| Formula | Symmetry | System | Functional | Remark | Result | measured |
|---|---|---|---|---|---|---|
| IrO2 | Pa-3 | at 10 GPa | vdW-DF-cx | - | electronic DOS in a window of about ±0.4 eV centered on the Fermi energy 0.604 states/eV per atom | - |
| Li3PSSe3 | Cm | - | HSE06 hybrid DFT | doubtful | conduction-band effective mass 1.01 m₀ | - |
| CoNi2Cu3Al6 | Pm | biaxially strained by +1.5% in the (001) plane | HSE06 hybrid DFT | - | electronic DOS in a window of about ±0.4 eV centered on the Fermi energy 0.197 states/eV per atom; spin polarization ratio near the Fermi energy -6.68 %; max. atomic spin moment ms 1.338 Bohr magnetons | - |
| Ru12AlSi3 | P4/mmm | - | HSE06 hybrid DFT | - | electronic DOS in a window of about ±0.4 eV centered on the Fermi energy 1.054 states/eV per atom | - |
| VCo2Si3 | R3m | - | r2SCAN meta-GGA | - | electronic DOS in a window of about ±0.2 eV centered on the Fermi energy 0.413 states/eV per atom | - |
| BAl3P3As | P3m1 | - | HSE06 hybrid DFT | - | calculated band gap 1.3 eV | - |
| Y2CuGe6 | Amm2 | - | DFT (PBEsol) | - | electronic DOS in a window of about ±0.2 eV centered on the Fermi energy 0.223 states/eV per atom | - |
| AgCu | P4/mmm | - | DFT-LDA | - | electronic DOS in a window of about ±0.2 eV centered on the Fermi energy 0.286 states/eV per atom; average Fermi velocity 10.01 10⁵ m/s | - |
| Na3VSe4 | Imm2 | on the lattice of Ag3VSe4 | DFT (PBEsol) | - | net magnetic moment μ 0.0 Bohr magnetons per atom | - |
| BaLi4Sb2 | R-3m | - | PET-MAD-S 1.6 (machine-learned potential) | - | volume per atom 25 A^3/atom | - |
| Ca2MnCl6 | R-3 | - | rev-vdW-DF2 | - | shear modulus (VRH average) 10.50 GPa; Young's modulus (Voigt–Reuss–Hill average) 26.68 GPa; C11 53.14 GPa; C12 15.16 GPa; C13 9.22 GPa; C33 20.75 GPa | - |
| Nb2Se3 | P2_1/m | - | GFN1-xTB (tight binding) | - | volume per atom 18 A^3/atom | volume 20.02 Å³/atom (diffraction) |
| CSn4 | I41/amd | - | vdW-DF3-opt2 | doubtful: it includes the strain energy of another functional's geometry | E_f 0.6 eV per atom | - |
| C13H9BrN2O2Se | P2_1/c | - | optPBE-vdW | - | conduction-band effective mass 5.29 m₀ | - |
| CrTa4ZrB6 | P2/m | - | MACE-MPA-0 (machine-learned potential) | - | volume per atom 12 A^3/atom | - |
| BiCsSe2 | R-3m | - | HISS | - | calculated direct gap Eg,dir 2.297 eV | - |